Calculated properties

| compound | symmetry | theory | result | expt. |
|---|---|---|---|---|
| In2F3 | P21/c | HSE | computed minimum direct band gap 2.24 eV; computed electronic band gap Eg with SOC included 2.15 eV | - |
| Na2MgSi3O8 | P2_1 | HSE | computed minimum direct band gap 6.24 eV; mass per unit volume 2.58 g/cm^3; signed distance to the hull of all other phases (positive above) 0 meV per atom | - |
| ZnP4 | P4_12_12 | HSE | computed minimum direct band gap 1.54 eV | - |
| Rb2NaGaF6 | Fm-3m | HSE | computed minimum direct band gap 8.49 eV; mass per unit volume 4.13 g/cm^3; signed distance to the hull of all other phases (positive above) -39 meV per atom | - |
| Ga2GeSe | I-42d | HSE | computed minimum direct band gap 1.27 eV | - |
| CuGeAsSe | Pca2_1 | HSE | computed minimum direct band gap 0.74 eV | - |
| Li2CoGeO4 | Pc | r2SCAN+U | computed minimum direct band gap 3.16 eV | - |
| RbTlTiO3 | Pnma | HSE | computed minimum direct band gap 4.06 eV | - |
| double perovskite Sr2AlNbO6 | - | HSE | computed minimum direct band gap 4.52 eV; computed electronic band gap Eg with SOC included 4.48 eV | - |
| KGe3As3 | Pnma | HSE | computed minimum direct band gap 1.60 eV | - |
| ordered MoTe0.5Se1.5 | P3m1 | HSE | computed minimum direct band gap 1.35 eV | MoTe0.5Se1.5 (alloy, P63/mmc): optical gap 1.42 eV (1 layer, photoluminescence peak) |
| melilite-type Ca2ZnGe2O7 | - | r²SCAN | computed minimum direct band gap 3.69 eV | - |
| Sn(SCN)2 | P-1 | HSE | computed minimum direct band gap 3.24 eV; computed electronic band gap Eg with SOC included 3.14 eV | optical gap 3.37 eV (powder, diffuse reflectance) |
| wurtzite BeTe | P6_3mc | HSE06+D3 | computed minimum direct band gap 3.67 eV; mass per unit volume 5.34 g/cm^3; signed distance to the hull of all other phases (positive above) 7 meV per atom | BeTe (F-43m): smallest direct gap 4.1 eV (298 K), density 5.09 g/cm³ |
| CuNbO3 | C2/m | HSE | computed minimum direct band gap 2.28 eV; computed electronic band gap Eg with SOC included 2.24 eV | smallest direct gap 2.09 eV (powder, diffuse reflectance), band gap 2.0 eV (monoclinic) |
| BaLaInO4 | Pca21 | HSE | computed minimum direct band gap 4.20 eV; computed electronic band gap Eg with SOC included 4.20 eV; mass per unit volume 6.61 g/cm^3; signed distance to the hull of all other phases (positive above) 35 meV per atom | - |
| Zn2SnSiAs4 | I-4 | r2SCANh | computed minimum direct band gap 1.51 eV; computed electronic band gap Eg with SOC included 1.40 eV; mass per unit volume 5.16 g/cm^3; signed distance to the hull of all other phases (positive above) 7 meV per atom | - |
| CsTlO2 | P6_3/mmc | HSE | computed minimum direct band gap 2.24 eV | - |
| rocksalt SrTe | Fm-3m | HSE | computed minimum direct band gap 3.27 eV; computed electronic band gap Eg with SOC included 2.15 eV | smallest direct gap 3.6 eV (optical spectroscopy) |
| LaAsTe | Pnma | r2SCANh | computed minimum direct band gap 0.59 eV; mass per unit volume 6.56 g/cm^3; signed distance to the hull of all other phases (positive above) -43 meV per atom | - |
| SiPN3 | P21 | HSE | computed minimum direct band gap 5.88 eV | - |
| Ca2ZnAsN | P2_1/m | HSE | computed minimum direct band gap 1.72 eV | - |
| Cs2PtC2 | P-3m1 | HSE | computed minimum direct band gap 2.00 eV; computed electronic band gap Eg with SOC included 1.53 eV | - |
| BaCa2UN4 | Fmm2 | HSE | computed minimum direct band gap 2.47 eV | - |